First-principles data

Within LAK, BaTeSe2 (P4mm) is found to have a volume of 33 Å^3/atom.

Within DFT (PBEsol), CsNa2Bi intermetallic (Pmmn) (-1.5% [010] uniaxial strain) is found to have a volume of 40 Å^3/atom.

hafnium tantalum vanadium carbide (HfTa2V3C6) (P4mm) was studied in DFT (PBEsol), where its volume equals 10 Å^3/atom.

BaTl2As2 (R-3m) was studied in MACE-MPA-0 (machine-learned potential), where its volume equals 33 Å^3/atom.

Within Stillinger-Weber (force field), Zn3Cd2S2Te3 (R3m) (+1.6% (0001) biaxial strain) is found to have a volume of 27 Å^3/atom.

lanthanum yttrium bismuth antimonide (La4Y4Bi3Sb) (I4mm) was studied in r²SCAN+SOC, where its volume equals 32 Å^3/atom.

W2B3 (Imm2) was studied in HSE12s, where its volume equals 10 Å^3/atom.

CdO (Fm-3m) was studied in PET-OMAD-S (machine-learned potential), where its volume equals 13 Å^3/atom. When it is measured, the volume is 12.94 Å³/atom (diffraction).

Within MS-PBEl, Mg4Bi2O (I4/mmm) is found to have a volume of 21 Å^3/atom.

indium gallium zinc oxide (InGaZnO4) (R3m) (-0.75% [1-100] uniaxial strain) was studied in DFT-LDA, where its volume equals 11 Å^3/atom.

LaRhSi2 (R-3m) was studied in AM05, where its volume equals 19 Å^3/atom.

Within r2SCAN meta-GGA, cadmium mercury zinc telluride (CdHgZn2Te4) (R3m) is found to have a volume of 32 Å^3/atom.

magnesium cadmium zinc sulfide (MgCdZn2S4) (P-42m) (+1% (001) biaxial strain) was studied in DFT-LDA, where its volume equals 21 Å^3/atom.

CsH2N (P21/m) was studied in r2SCAN meta-GGA, where its volume equals 18 Å^3/atom.

Within r2SCAN meta-GGA, francium platinum fluoride (FrPtF6) (R-3m) (+2% (0001) biaxial strain) (remark: doubtful: two programs disagree under PBEsol) is found to have a volume of 19 Å^3/atom.

Within TM, YAg3P (P4mm) is found to have a volume of 19 Å^3/atom.

Within r2SCAN meta-GGA, LaScPt2Zn intermetallic (I-4m2) (+3% (001) biaxial strain) is found to have a volume of 21 Å^3/atom.

Within DFT-LDA, HgTe (F-43m) is found to have a volume of 34 Å^3/atom. Experiment gives it a volume of 33.50 Å³/atom (diffraction).

Within r2SCAN meta-GGA, MgCuPtZn3 intermetallic (Amm2) is found to have a volume of 15 Å^3/atom.

T2-Al2MgC2 (P-3m1) was studied in DFT (PBEsol), where its volume equals 11 Å^3/atom. As measured, it has a volume of 11.49 Å³/atom (298 K, diffraction).

Ca3Ga2P4 (C2/c) was studied in MACE-MPA-0 (machine-learned potential), where its volume equals 23 Å^3/atom.

Fr2WOCl5 (I4mm) (at 8 GPa) was studied in DFT (PBEsol), where its volume equals 23 Å^3/atom.

PbO (Imm2) (+0.8% biaxial strain in the (001) plane) was studied in TPSS, where its volume equals 20 Å^3/atom. When unstrained PbO (P4/nmm) is measured, the volume is 19.64 Å³/atom (2 K, diffraction).

barium manganese cobalt phosphide (BaMnCoP2) (I-4m2) was studied in r²SCAN+rVV10 (remark: doubtful: the cells may be in different spin or electronic states, so their differences needn't come from the stated change), where its volume equals 18 Å^3/atom.

GaCl2Br (C2/m) (at 4.5 GPa) was studied in r²SCAN+D3(BJ), where its volume equals 24 Å^3/atom.

TaCoRh2 intermetallic (P4/mmm) was studied in DFT (PBEsol), where its volume equals 13 Å^3/atom.

tiemannite (HgSe) (-3% (111) biaxial strain) was studied in PET-OMat-S (machine-learned potential), where its volume equals 30 Å^3/atom. In experiments on unstrained HgSe (F-43m), the volume is 28.15 Å³/atom (diffraction).

Within r²SCAN+D3(BJ), Si2S3Se (P1) is found to have a volume of 25 Å^3/atom.

Within GFN1-xTB (tight binding), 3R-MoS2 (R3m) (-1.5% uniaxial strain along [11-20]) (remark: doubtful: it relaxed to a cell whose proportions differ from the given one's by over 8%) is found to have a volume of 18 Å^3/atom. Experimentally, unstrained MoS2 (R3m) has a volume of 17.73 Å³/atom (diffraction).

Within r2SCAN meta-GGA, magnesium cadmium mercury telluride (MgCd3Hg2Te6) (P3m1) (+3.6% [1-100] uniaxial strain) is found to have a volume of 36 Å^3/atom.

AgYNa2I5Br (P1) was studied in r2SCAN meta-GGA, where its volume equals 38 Å^3/atom.

Within HISS+SOC, Ta4NbW5 (P4/mmm) is found to have a volume of 17 Å^3/atom.